Q: What does GGA-PBEsol give for fluorite-type CoSi2 (under +4.5% shear between [110] and [001])?
A: The density of states within about 0.2 eV of the Fermi energy is 0.358 states/eV per atom and the avg. Fermi velocity vF is 7.130 10⁵ m/s.

Task: estimate the DFT-LDA result for FeNi2Zn [Pmmm].
Answer: net magnetization 0.88 μ_B/atom

Q: What does GGA-PBE give for YGaP2 [P3m1]?
A: The mean atomic volume is 26.3 Å3/atom.

Q: What does PET-OMAD-S (machine-learned potential) give for In3ScAl2N6 [Cm] (remark: without LO-TO splitting)?
A: The highest-frequency Γ mode without LO–TO splitting is 678 cm⁻¹.

Task: estimate the DFT-LDA result for arsenolamprite (As) (P = 1 GPa) (remark: without LO-TO splitting).
Answer: highest-frequency Γ mode without LO–TO splitting 253 cm⁻¹
As measured, As (Cmce) at ambient pressure has a highest zone-centre phonon of 254.5 cm⁻¹ (295 K, Raman).

Q: What does PET-MAD-S 1.6 (machine-learned potential) give for LiPb2O6I [Fm-3m] (+3% (111) biaxial strain)?
A: The strain-induced change in total energy is 10.47 meV atom⁻¹ and the mean in-plane stress σ∥ (positive = tensile) is 3.906 GPa.

Task: estimate the GGA-PBEsol result for ScGaO3 [R3c] (ε_[0001] = -3%, uniaxial).
Answer: a 5.211 angstrom, lattice parameter c 13.32 angstrom, density 5.172 g/cm^3, ⟨dNN⟩ 1.958 angstrom, shortest Ga–X distance (X in the first shell) 1.933 angstrom and largest Ga–ligand distance in the first coordination shell 2.083 angstrom

Q: What does GGA-PBE give for InGaAl2N4 [P-42m]?
A: The heat of formation is -0.75 eV per atom.

Q: What does GGA-PBE give for NaGdGa6 [P4/mmm]?
A: The heat of formation is -0.24 eV per atom.

Q: What does PET-OMAD-S (machine-learned potential) give for HgTl2Te4 [I-4]?
A: The lowest zone-center optical phonon frequency (negative if imaginary) is 33.30 cm⁻¹.

Q: What does WC give for Ti6AgAu [P4/mmm] (P4/mmm-ordered, unlike-pair fraction 33%)?
A: The density of states within about 0.4 eV of the Fermi energy is 1.587 states/eV per atom.

Task: estimate the CHGNet 0.3.0 (machine-learned potential) result for spinel ZnCr2S4 [Fd-3m] (-1.6% (001) biaxial strain).
Answer: strain-induced change in total energy 3.508 meV atom⁻¹ and mean in-plane stress σ∥ (positive = tensile) -1.839 GPa

Task: estimate the GGA-PBEsol result for Na2KIrF6 [Fm-3m].
Answer: density 3.807 g/cm^3, ⟨dNN⟩ 2.264 angstrom, a 8.805 angstrom and average Ir-site bond length (6 nearest neighbors) 1.999 angstrom

Q: What does rigid-ion Morse (force field) give for MgO (ε_[111] = -3%, uniaxial)?
A: The strain-induced change in total energy is 6.922 meV atom⁻¹ and the σ_uniaxial (tensile > 0) is -7.589 GPa.

Task: estimate the GW (G0W0 from PBE) result for CaMg2Bi2 [P-3m1].
Answer: calculated minimum direct band gap 1.091 eV

Task: estimate the GGA-PBEsol result for chalcopyrite CuAlSe2 [I-42d] (+3% (001) biaxial strain) (remark: without LO-TO splitting).
Answer: highest-frequency Γ mode without LO–TO splitting 350 cm⁻¹